HSE run on Tl2K2SeS3 [Fmm2] (remark: doubtful: it includes the strain energy of another functional's geometry) finished: energy of mixing from KTlSe2 and KTlS2 in the I4/mcm structure = 3.761 meV/atom
r²SCAN run on defect chalcopyrite manganese gallium selenide, -1.2% biaxial strain in the (001) plane finished: largest spin moment on one atom = 4.421 μB, energy relative to the unstrained cell = 1.067 meV/atom, mean in-plane stress, positive in tension = -0.583 GPa; vs measured: unstrained MnGa2Se4 (I-4): ordered moment = 4.8 μB (for Mn, neutron powder diffraction at 4.2 and 3 K)
AM05 run on disodium tellurate (Na2TeO4) [I-42m] finished: calculated smallest direct gap = 3.149 eV
PET-OMat-S (machine-learned potential) run on TiIr5 [Cmmm] finished: shear modulus (Hill average) = 181.3 GPa, Young's modulus (Hill average) = 451.9 GPa, Poisson's ratio (Hill average) = 0.246, longitudinal speed of sound in a polycrystal = 5.302 km/s, transverse speed of sound in a polycrystal = 3.077 km/s, elastic Debye temperature = 416.1 K
MACE-MPA-0 (machine-learned potential) run on AuNbZr2N [P4/mmm] finished: lowest optical phonon at the zone centre (negative if imaginary) = 71.78 cm⁻¹
LDA run on RbPbSbBr4Cl2 [C2] (remark: doubtful: it relaxed to a cell whose proportions differ from the given one's by over 8%) finished: hole mass (harmonic mean over directions) = 1.810 m_e, highest zone-centre vibration of the computed cell = 222.7 cm⁻¹, energy of mixing from RbPbSbCl6 and RbPbSbBr6 in the P312 structure = -1.189 meV/atom
HSE run on InScSe2 [P63/mmc], +1% biaxial strain in the (0001) plane finished: strain normal to the (0001) plane = -0.552 %
r²SCAN run on TaZr2N3 [Immm] finished: lowest optical phonon at the zone centre (negative if imaginary) = 64.50 cm⁻¹